Simulation summary

Task: estimate the MACE-MPA-0 (machine-learned potential) result for the zirconium oxide Zr5O8 (space group R-3m) (remark: doubtful: it relaxed to a cell whose proportions differ from the given one's by over 8%).
Answer: elastic modulus C44 49.52 GPa, ν_VRH 0.323, longitudinal wave speed c_L in a polycrystal 5.764 km s⁻¹, polycrystalline transverse sound velocity 2.945 km s⁻¹ and Debye temperature derived from elastic moduli 407.3 K

Task: estimate the rev-vdW-DF2 result for TiPt3S3Te4Se (space group Cm).
Answer: volume 23 Å³/atom

Q: What does PBEsol give for HfPd2Co intermetallic (space group P4/mmm)?
A: The volume is 14 Å³/atom.

Task: estimate the r2SCAN result for HgCd5S4Te2 (space group P3m1).
Answer: volume 29 Å³/atom

Task: estimate the rev-vdW-DF2 result for RuSe2 (space group P63/mmc).
Answer: volume 20 Å³/atom
Experimentally, RuSe2 (Pa-3) has a volume of 17.42 Å³/atom (diffraction).

Q: What does r2SCAN give for K2Ti4O9 (space group C2/m) (+2.4% uniaxial strain along [010])?
A: The hole eff. mass (directional harmonic avg.) is 4.614 m_e, the elastic strain energy is 4.228 meV atom⁻¹ and the uniaxial stress σ (positive in tension) is 4.231 GPa.

Q: What does vdW-DF-cx give for SrLa3Mg4 (space group Cmmm) (remark: doubtful: it includes the strain energy of another functional's geometry)?
A: The energy relative to the P4/mmm ordering is -8.120 meV atom⁻¹.

Q: What does PBEsol give for Sc3InGa2Al4P10 (space group C2)?
A: The volume is 22 Å³/atom.

Task: estimate the LDA result for CrRh3 intermetallic (space group Pm-3m).
Answer: volume 13 Å³/atom

Task: estimate the PBEsol result for the sodium mercury sulfide NaHgS (space group C2/m) (cell parameters taken from NaHgSe).
Answer: bulk modulus K 11 GPa

Task: estimate the MACE-MPA-0 (machine-learned potential) result for CaFeOTe (space group Cmcm).
Answer: bulk modulus K 56 GPa

Task: estimate the HLE16 result for CuGaOS (space group P21/c).
Answer: computed direct band gap 1.332 eV

Q: What does r2SCAN give for Mg2Pb3S3Se2 (space group Imm2) ((001) in-plane biaxial strain of +2%, no out-of-plane cell relaxation)?
A: The computed bandgap energy is 1.1 eV.

Q: What does LDA give for GeSi2O6 (space group C222) ((001) in-plane biaxial strain of +1.6%, no out-of-plane cell relaxation)?
A: The computed bandgap energy is 4.3 eV.

Task: estimate the WC result for CrMoRu6 intermetallic (space group P-6m2) (uniaxial strain ε = +3% along [11-20]).
Answer: DOS within ~0.2 eV of E_F 1.099 states/eV per atom

Q: What does HSE06 give for the titanium aluminum oxide Ti2AlO (space group P63/mmc)?
A: The elastic modulus C33 is 303.9 GPa, the elastic modulus C44 is 113.7 GPa, the ν_VRH is 0.240, the longitudinal wave speed c_L in a polycrystal is 8.383 km s⁻¹, the polycrystalline transverse sound velocity is 4.904 km s⁻¹ and the Debye temperature derived from elastic moduli is 695.0 K.